DFT results

[vdW-DF] B₂AlAs₃ in Imm2, #44: bulk modulus = 89 GPa
[vdW-DF] Ga2ScBN4 in Pm, on the lattice of Ga2AlBN4: mean electron mass = 0.35 electron masses
[CHGNet 0.3.0 (machine-learned potential)] MgMnOS in Cm, #8, under uniaxial strain of +2.4% in the [100] direction: energy relative to the unstrained cell = 1.507 meV/atom, uniaxial stress, positive in tension = 1.355 GPa
[PBE] wurtzite CuI in P63mc: lowest optical phonon at the zone centre (negative if imaginary) = 38.54 cm⁻¹
[PBEsol] strontium orthoplumbate in Pbam, #55, under uniaxial strain of -0.75% in the [100] direction: longest distance from Pb to its first shell of neighbours = 2.294 Å, mean transverse strain = 0.234 %
[r2SCAN] TiSnO₄ in Pnc2, #30: lattice constant a = 5.062 Å, lattice constant b = 4.657 Å, lattice constant c = 5.676 Å, density = 5.723 g/cm³, mean distance to the nearest neighbour = 1.919 Å
[HSE06@PBE] wurtzite CdTe in P63mc: calculated band gap = 1.54 eV [expt.: CdTe (P63mc): band gap = 1.47 eV (film, UV-Vis absorption)]
[optB88-vdW] 2H-tungsten diselenide, (0001) plane strained biaxially by +3.6%, remaining dimensions unchanged: energy relative to the unstrained cell = 35.29 meV/atom, mean in-plane stress, positive in tension = 6.864 GPa
[r2SCAN] ZrMoN₂ in Pmma, #51 (remark: doubtful: it includes the strain energy of another functional's geometry): energy relative to the P-3m1 order with 25% unlike pairs = -76.84 meV/atom
[PBEsol] Ti₄CN₃ in C2/m, #12, +2% biaxial strain parallel to (010): calculated band gap = 0.00 eV
[PET-OMat-S (machine-learned potential)] HfVSi₂ in Pmmm, #47: energy of formation = -0.31 eV per atom
[r2SCAN] Ni2SSe in P4mm: density of states within about 0.2 eV of the Fermi level = 1.072 states/eV per atom, mean Fermi velocity = 3.371 10⁵ m/s
[PBE+D3(BJ)] ordered In₀.₇₅Ga₀.₂₅Se₀.₅S₀.₅ in P3m1, #156 (remark: without LO-TO splitting): top optical phonon = 283 cm⁻¹
[PBEsol] AgAl5Cu in P-6m2: calculated band gap = 0.00 eV
[LDA] cadmium sulfide in P6₃mc, #186, in the CdSe lattice: calculated smallest direct gap = 0.641 eV [expt.: unstrained CdS (greenockite, P63mc): band gap = 2.4 eV]
[GW (G0W0 from PBE)] cubic zinc sulfide, under uniaxial strain of -0.5% in the [110] direction: calculated smallest direct gap = 3.120 eV [expt.: unstrained ZnS (β, F-43m): band gap = 3.66 eV]
[r2SCAN] ordered Cd₀.₅Zn₀.₅S in P3m1, #156, +2.4% biaxial strain parallel to (10-10): volume = 22.9 Å³ per atom
[PBEsol] PdCu₃ in Pm-3m, #221, in the PdAu₃ lattice (remark: without LO-TO splitting): top optical phonon = 92 cm⁻¹
[r2SCAN] ZrTe₂O₈, nanosheet, in the ZrMo₂O₈ lattice: electron affinity = 6.17 eV
[PBEsol] Ag₃In₃Sn₂ in Pmm2, #25, under an applied pressure of 4 GPa: calculated band gap = 0.00 eV
[SevenNet-0 (machine-learned potential)] AuScSe₂ in P3m1, #156 (remark: doubtful: it relaxed to a cell whose proportions differ from the given one's by over 8%): energy of formation = -1.03 eV per atom
[LDA] GeScInTe4 in I-4m2: energy of formation = -0.46 eV per atom
[PBEsol] ordered Sc₀.₅In₀.₅N in R-3m, #166, -2.4% biaxial strain parallel to (0001): volume = 11.4 Å³ per atom
[MS2] B2 W₀.₅Mo₀.₅ (remark: doubtful: it includes the strain energy of another functional's geometry): energy relative to the P21/m structure = -8.68 meV/atom
[MS2] Hf₃SnO₈ in P-1, #2 (remark: doubtful: it includes the strain energy of another functional's geometry): energy relative to the C222 order = -2.320 meV/atom
[PBE+U] Mn2Tc2O7 in I41/amd: volume = 11.7 Å³ per atom
[PBE+D3(BJ)] WMo₂SnTe₈, nanosheet, uniaxial strain εyy = +1.5%, y in-plane and ⊥ shortest lattice vector: transverse strain in the plane = -0.344 %
[PET-OMAD-S (machine-learned potential)] InAlO₃ in P6₃/mmc, #194, +1% biaxial strain parallel to (10-10) (remark: without LO-TO splitting): top optical phonon = 726 cm⁻¹
[PBE] NiCu₂Zn in P4/mmm, #123, under uniaxial strain of -1.5% in the [001] direction: volume = 12.0 Å³ per atom [expt.: unstrained NiCu2Zn (P4/mmm): volume = 12.01 Å³/atom (diffraction)]
[LDA] Hf3TiO8 in Pmmm: energy relative to the Immm order = 13.04 meV/atom
[r2SCAN] CaBAs in C2/m, -1.2% biaxial strain in the (001) plane: volume = 21.2 Å³ per atom
[r2SCAN] Y4P2Te3 in P-43m: mean electron mass = 0.28 electron masses